Calculated properties

| Compound | Symmetry | Case | Method | Result | experiment |
|---|---|---|---|---|---|
| Co3Pd3GeSi2 | P-62m | double counting: fixed, bands: pbesol, kelvin: 600 | PBEsol+DMFT at 600 K with a fixed double counting | magnetic ions' share of the states at the poorer edge of the gap by DMFT, taken as 0 if there is no gap or a wide band sets it 0.00 % | - |
| Ba2(AsO4)F | P21/c | - | r2SCAN+rVV10 | volume 17.8 Å³ per atom | - |
| germanium (Ge) | I4_1/a | (110) facet | DFT (r2SCAN) | work function 4.65 eV | Ge (Fd-3m): work function = 4.62 eV (mean of literature values) |
| rock-salt MgSe | Fm-3m | (100) surface | DFT (r2SCAN) | surface energy 0.40 J/m² | - |
| LiSiBO4 | Pc | (10-3) surface | DFT (r2SCAN) | surface energy 1.13 J/m² | - |
| gamma′-Fe3PtN | - | (310) facet | DFT (r2SCAN) | work function 4.24 eV | - |
| iron silicide (Fe5Si3) | Cmmm | - | DFT (r2SCAN) | calculated band gap 0.00 eV | Fe5Si3 (P63/mcm): band gap = 0 eV (metallic, no gap) |
| clausthalite (lead monoselenide) | - | - | r2SCAN+rVV10 | bulk modulus 54 GPa | bulk modulus = 50 GPa |
| CsNa2YBi2 intermetallic | Pbcm | - | DFT (r2SCAN) | formation energy -0.72 eV per atom | - |
| Nb15Al3Sn2 intermetallic | P4_2/m | - | DFT (r2SCAN) | formation energy -0.23 eV per atom | - |
| osmium niobium oxide (OsNbO4) | I4_1md | - | DFT (r2SCAN) | net magnetic moment 0.00 μB per atom | - |
| cobalt monogermanide (CoGe) | P6_3mc | - | the learned potential PET-OMATPES, at its own relaxed structure and not DFT's | volume in a learned potential, at its own relaxed structure 12.93 Å³ per atom; formation energy in a learned potential, at its own relaxed structures 0.030 eV per atom; energy above rivals in a learned potential, at its own relaxed structures 135 meV per atom | - |
| MnWSiS6 | P-1 | - | r2SCAN+rVV10 | calculated least direct gap 0.40 eV | - |
| ludwigite-type Ni5SnO4(BO3)2 | Pnma | - | r2SCAN+U | density 5.63 g/cm³; energy above competing phases -23 meV/atom | - |
| zinc palladium scandium fluoride (ZnPdScF7) | P2_1/c | - | DFT (r2SCAN) | calculated band gap 2.09 eV | - |
| lithium cobalt fluoride (LiCoF4) | P2_1/c | - | DFT (r2SCAN) | volume 10.6 Å³ per atom | volume = 10.61 Å³/atom (diffraction) |
| yttrium(III) phosphate (YPO4) | Pnma | - | DFT (r2SCAN) | density 3.34 g/cm³; energy above competing phases 106 meV/atom; cohesive energy 6.34 eV/atom | YPO4 (xenotime (zircon type), I41/amd): density = 4.307 g/cm³ (299 K, X-ray diffraction) |
| Sr4Y2(Se2)(P2Se6)Se4 | P2_1 | - | DFT (r2SCAN) | formation energy -1.55 eV per atom | - |
| SrCaCrTiO6 | Pc | gap: own, wavelength: 589, thickness: 500 | r2SCAN+U | calculated height of the onset of absorption above the band gap 0.24 eV; calculated Kane energy of the transition across the least direct gap 0.00 eV; refractive index at 589 nm 2.71; birefringence at 589 nm 0.290 | - |
| MnCuBi intermetallic | P4/nmm | (001) facet | DFT (r2SCAN) | surface energy 0.28 J/m² | - |
| Mg5VO6 | P4/mmm | - | r2SCAN+U | shear modulus 130 GPa; Young's modulus 311 GPa | - |
| Fe3In intermetallic | Pm-3m | - | PBEsol+DMFT at 600 K with a fixed double counting | magnetic ions' share of the states at the poorer edge of the gap by DMFT, taken as 0 if there is no gap or a wide band sets it 0.00 %; mean lasting moment of the Fe atoms by DMFT 2.08 μB | - |
| magnesium cadmium antimonide (MgCdSb2) | R3m | - | r2SCAN+rVV10 | net magnetic moment 0.00 μB per atom | - |
| NaCuMnGeO4 | Pc | - | r2SCAN+U | formation energy -1.70 eV per atom | - |